Simulation summary

compound, symmetry, case, theory, remark, result, expt.
InCoGaF6, C2, -, r2SCAN, -, shear modulus (Hill average) 9.47 GPa; Young's modulus (Hill average) 26.38 GPa; Poisson's ratio (Hill average) 0.393; longitudinal speed of sound in a polycrystal 3.599 km/s; transverse speed of sound in a polycrystal 1.513 km/s; elastic Debye temperature 202.4 K, -
TiSiP, "P4/nmm, #129", -, SevenNet-l3i5 (machine-learned potential), -, shear modulus (Hill average) 54.78 GPa; Young's modulus (Hill average) 146.8 GPa; elastic constant C11 205.9 GPa; elastic constant C12 153.9 GPa; elastic constant C13 105.4 GPa; elastic constant C33 235.2 GPa, -
Nb2Mo3N5, "P-6m2, #187", -, PET-OMat-S (machine-learned potential), -, shear modulus (Hill average) 165.4 GPa; Young's modulus (Hill average) 425.3 GPa; elastic constant C11 542.0 GPa; elastic constant C12 189.6 GPa; elastic constant C13 221.0 GPa; elastic constant C33 642.9 GPa, -
CuGa3As2Se2, "P-4m2, #115", -, PBEsol, -, shear modulus (Hill average) 34.74 GPa; Young's modulus (Hill average) 89.21 GPa; elastic constant C11 121.9 GPa; elastic constant C12 31.62 GPa; elastic constant C13 53.29 GPa; elastic constant C33 98.96 GPa, -
Sc2SnSe, "Cmcm, #63", -, PET-MAD-S 1.6 (machine-learned potential), -, shear modulus (Hill average) 36.28 GPa; Young's modulus (Hill average) 93.11 GPa; Poisson's ratio (Hill average) 0.283; longitudinal speed of sound in a polycrystal 4.740 km/s; transverse speed of sound in a polycrystal 2.606 km/s; elastic Debye temperature 307.0 K, -
RbV2S2O, "P4/mmm, #123", -, MACE-MPA-0 (machine-learned potential), -, shear modulus (Hill average) 20.84 GPa; Young's modulus (Hill average) 51.44 GPa; highest zone-centre vibration of the computed cell 449.8 cm⁻¹; Poisson's ratio (Hill average) 0.234; longitudinal speed of sound in a polycrystal 4.037 km/s; transverse speed of sound in a polycrystal 2.379 km/s, -
Hf15Ru, "Pm-3m, #221", -, PET-OMat-S (machine-learned potential), -, shear modulus (Hill average) 32.74 GPa; Young's modulus (Hill average) 88.10 GPa; elastic constant C11 124.4 GPa; elastic constant C12 80.24 GPa; elastic constant C44 42.64 GPa; Poisson's ratio (Hill average) 0.345, -
Gd3Fe5O12, "Ia-3d, #230", -, r2SCAN, -, shear modulus (Hill average) 71.78 GPa; Young's modulus (Hill average) 188.0 GPa; elastic constant C11 264.4 GPa; elastic constant C12 114.5 GPa; elastic constant C44 69.71 GPa; largest spin moment on one atom 6.957 μB, "C11 273.1 GPa (garnet, 298 K), C12 125 GPa (garnet, 298 K), C44 74.1 GPa (garnet, 298 K)"
LaAuCu2, "Cmcm, #63", -, SevenNet-l3i5 (machine-learned potential), -, shear modulus (Hill average) 20.83 GPa; Young's modulus (Hill average) 58.01 GPa; energy relative to the Amm2 structure -12.58 meV/atom; Poisson's ratio (Hill average) 0.393; longitudinal speed of sound in a polycrystal 3.466 km/s; transverse speed of sound in a polycrystal 1.456 km/s, -
YbBr2, Pnnm, -, r2SCAN, 4f levels left out, shear modulus (Hill average) 13.84 GPa; Young's modulus (Hill average) 35.07 GPa; Poisson's ratio (Hill average) 0.267; longitudinal speed of sound in a polycrystal 2.733 km/s; transverse speed of sound in a polycrystal 1.540 km/s, -
Ag2Se, "Cmcm, #63", -, SevenNet-l3i5 (machine-learned potential), doubtful: it relaxed to a cell whose proportions differ from the given one's by over 8%, shear modulus (Hill average) 7.63 GPa; Young's modulus (Hill average) 20.61 GPa; Poisson's ratio (Hill average) 0.350; longitudinal speed of sound in a polycrystal 2.259 km/s; transverse speed of sound in a polycrystal 1.085 km/s; elastic Debye temperature 123.9 K, Ag2Se (P212121): Debye temperature 141 K (298 K)
Rb2ZnHgF6, "Fm-3m, #225", -, LDA, -, shear modulus (Hill average) 24.32 GPa; Young's modulus (Hill average) 66.38 GPa; elastic constant C11 136.1 GPa; elastic constant C12 54.62 GPa; elastic constant C44 16.99 GPa, -
wurtzite CdTe, "P6_3mc, #186", -, Stillinger-Weber (force field), -, shear modulus (Hill average) 19.94 GPa; Young's modulus (Hill average) 51.76 GPa; elastic constant C11 70.58 GPa; elastic constant C12 30.35 GPa; elastic constant C13 26.96 GPa; elastic constant C33 73.96 GPa, "CdTe (F-43m): shear modulus 14.2 GPa, Young's modulus 37.3 GPa"
Ti2NbAl9, "C2/m, #12", -, PET-MAD-S 1.6 (machine-learned potential), -, shear modulus (Hill average) 91.06 GPa; Young's modulus (Hill average) 212.2 GPa; Poisson's ratio (Hill average) 0.165; longitudinal speed of sound in a polycrystal 7.721 km/s; transverse speed of sound in a polycrystal 4.889 km/s; elastic Debye temperature 639.8 K, -
zinc-blende InSb, F-43m, -, PET-OMat-S (machine-learned potential), -, shear modulus (Hill average) 16.38 GPa; Young's modulus (Hill average) 42.90 GPa; elastic constant C11 50.09 GPa; elastic constant C12 31.17 GPa; elastic constant C44 23.66 GPa; Poisson's ratio (Hill average) 0.309, "shear modulus 23 GPa (isotropic average), Young's modulus 61.9 GPa (zincblende, isotropic polycrystal average), C11 67.2 GPa (single crystal, 298 K, adiabatic), C12 36.7 GPa (single crystal, 298 K, adiabatic), C44 30.2 GPa (cubic, single crystal, 298 K), Poisson's ratio 0.298 (isotropic average of measured elastic constants)"
InAl2N2P, "P3m1, #156", -, PET-OMAD-S (machine-learned potential), -, shear modulus (Hill average) 48.27 GPa; Young's modulus (Hill average) 127.7 GPa; elastic constant C11 178.1 GPa; elastic constant C12 84.46 GPa; elastic constant C13 78.29 GPa; elastic constant C33 255.4 GPa, -
Na5PO4Te, P4/nmm, -, PBEsol, -, shear modulus (Hill average) 16.50 GPa; Young's modulus (Hill average) 42.66 GPa; elastic constant C11 52.60 GPa; elastic constant C12 29.46 GPa; elastic constant C13 25.89 GPa, -
Pt3Ni5, "I-4m2, #119", -, EAM (force field), -, shear modulus (Hill average) 59.69 GPa; Young's modulus (Hill average) 163.3 GPa; elastic constant C11 251.1 GPa; elastic constant C12 185.9 GPa; elastic constant C13 182.8 GPa; elastic constant C33 248.8 GPa, -
CaLaY2Te4, "Imma, #74", Imma order with 62% unlike pairs, PET-OMat-S (machine-learned potential), -, shear modulus (Hill average) 21.50 GPa; Young's modulus (Hill average) 56.62 GPa; highest zone-centre vibration of the computed cell 167.7 cm⁻¹; energy relative to the P2/m order 18.92 meV/atom; Poisson's ratio (Hill average) 0.317; longitudinal speed of sound in a polycrystal 3.734 km/s, -
NaIn3P2Te2, "P-4m2, #115", -, SevenNet-l3i5 (machine-learned potential), doubtful: the cell is unstable against strain in DFT, shear modulus (Hill average) 9.69 GPa; Young's modulus (Hill average) 26.47 GPa; elastic constant C11 62.64 GPa; elastic constant C12 15.79 GPa; elastic constant C13 22.28 GPa; elastic constant C33 49.50 GPa, -
La4AlGa3O12, "P-1, #2", -, r2SCAN, -, shear modulus (Hill average) 90.57 GPa; Young's modulus (Hill average) 233.5 GPa; Poisson's ratio (Hill average) 0.289; longitudinal speed of sound in a polycrystal 6.578 km/s; transverse speed of sound in a polycrystal 3.582 km/s, -
Pt4Co4Al, "I4/mmm, #139", -, PBEsol, -, shear modulus (Hill average) 101.9 GPa; Young's modulus (Hill average) 265.4 GPa; elastic constant C11 340.6 GPa; elastic constant C12 122.3 GPa; elastic constant C13 190.4 GPa; elastic constant C33 326.2 GPa, -
Zr3Te2Se, "R32, #155", -, PET-OMat-S (machine-learned potential), -, shear modulus (Hill average) 69.51 GPa; Young's modulus (Hill average) 171.2 GPa; elastic constant C11 159.4 GPa; elastic constant C12 58.19 GPa; elastic constant C13 78.49 GPa; elastic constant C33 228.3 GPa, -
Ag5SbTe4, "C2/m, #12", -, PET-MAD-S 1.6 (machine-learned potential), -, shear modulus (Hill average) 12.69 GPa; Young's modulus (Hill average) 34.56 GPa; Poisson's ratio (Hill average) 0.361; longitudinal speed of sound in a polycrystal 2.807 km/s; transverse speed of sound in a polycrystal 1.308 km/s; elastic Debye temperature 147.6 K, -